CuLi5O3 in P3m1 | r²SCAN | modulus of rigidity (G) 58 GPa | Young modulus 143 GPa
InO6RuZn2 in R3 | r²SCAN | modulus of rigidity (G) 70 GPa | Young modulus 187 GPa
MnNTi in P4/mmm | r²SCAN | modulus of rigidity (G) 118 GPa | Young modulus 279 GPa
FeCoSi in P-62m | r²SCAN | modulus of rigidity (G) 102 GPa | Young modulus 262 GPa
Mn3NbOs in P2_1 | r²SCAN | modulus of rigidity (G) 46 GPa | Young modulus 124 GPa
B2 CoFe in Pm-3m | r²SCAN | modulus of rigidity (G) 118 GPa | Young modulus 297 GPa
CN2O2Y2 in Immm | r²SCAN | modulus of rigidity (G) 22 GPa | Young modulus 63 GPa
In3GaSb4 in I-42m | r2SCAN+rVV10 | modulus of rigidity (G) 25 GPa | Young modulus 64 GPa
Co7NiPt2 in P4/mmm | r²SCAN | modulus of rigidity (G) 68 GPa | Young modulus 185 GPa
Hf3S8Sr2 in C2/m | r2SCAN+rVV10 | modulus of rigidity (G) 21 GPa | Young modulus 56 GPa
CaNiO2 in R-3m | r2SCAN+U | modulus of rigidity (G) 88 GPa | Young modulus 223 GPa
GaIrMn4Rh2 in I-4m2 | r²SCAN | modulus of rigidity (G) 73 GPa | Young modulus 189 GPa
CuNiO2 in C2/m | r2SCAN+U | modulus of rigidity (G) 70 GPa | Young modulus 185 GPa
AlFe2 in P-3m1 | GGA-PBEsol | modulus of rigidity (G) 81 GPa | Young modulus 210 GPa
Cu2O7P2 in P-1 | r2SCAN+rVV10 | modulus of rigidity (G) 48 GPa | Young modulus 119 GPa
NNaOZr in Pmmn | r2SCAN+rVV10 | modulus of rigidity (G) 89.6 GPa | Young modulus 218 GPa
RuB2-type B2Os | r²SCAN | modulus of rigidity (G) 180.1 GPa | Young modulus 456 GPa; vs measured: Young's modulus = 410 GPa
As2CdGe in P-4m2 | r2SCAN+rVV10 | modulus of rigidity (G) 26 GPa | Young modulus 68 GPa; vs measured: As2CdGe (I-42d): shear modulus = 29.5 GPa, Young's modulus = 76 GPa
O2ScY in R-3m | r²SCAN | modulus of rigidity (G) 103 GPa | Young modulus 251 GPa
CaGd2O4 in Fd-3m | r²SCAN | modulus of rigidity (G) 46 GPa | Young modulus 122 GPa
Co4FeGa3 in P4/mmm | r²SCAN | modulus of rigidity (G) 98 GPa | Young modulus 250 GPa
CrNi2V in I-4m2 | r²SCAN | modulus of rigidity (G) 82 GPa | Young modulus 214 GPa
Hf3Se4 in Pnnm | r2SCAN+rVV10 | modulus of rigidity (G) 60 GPa | Young modulus 149 GPa
Hf3Sb4Ta in R3 | r²SCAN | modulus of rigidity (G) 63 GPa | Young modulus 163 GPa
LiMg8Mn2O15ScV3 in P1 | r2SCAN+U | modulus of rigidity (G) 111 GPa | Young modulus 271 GPa
LiMnTe2 in Pnnm | r²SCAN | modulus of rigidity (G) 20 GPa | Young modulus 50 GPa
F6OSi2 in R-3 | r²SCAN | modulus of rigidity (G) 6 GPa | Young modulus 14 GPa
MoMn3Al2Ge2 in P-4m2 | r²SCAN | modulus of rigidity (G) 63 GPa | Young modulus 161 GPa
La2RuZn4 in P4/nmm | r²SCAN | modulus of rigidity (G) 39 GPa | Young modulus 101 GPa
CuS4V2 in F-43m | r²SCAN | modulus of rigidity (G) 42 GPa | Young modulus 111 GPa
Li8AsCl5 in P-6m2 | r2SCAN+rVV10 | modulus of rigidity (G) 17 GPa | Young modulus 44 GPa
FeO2Tl in P2_1 | r2SCAN+U | modulus of rigidity (G) 18 GPa | Young modulus 45 GPa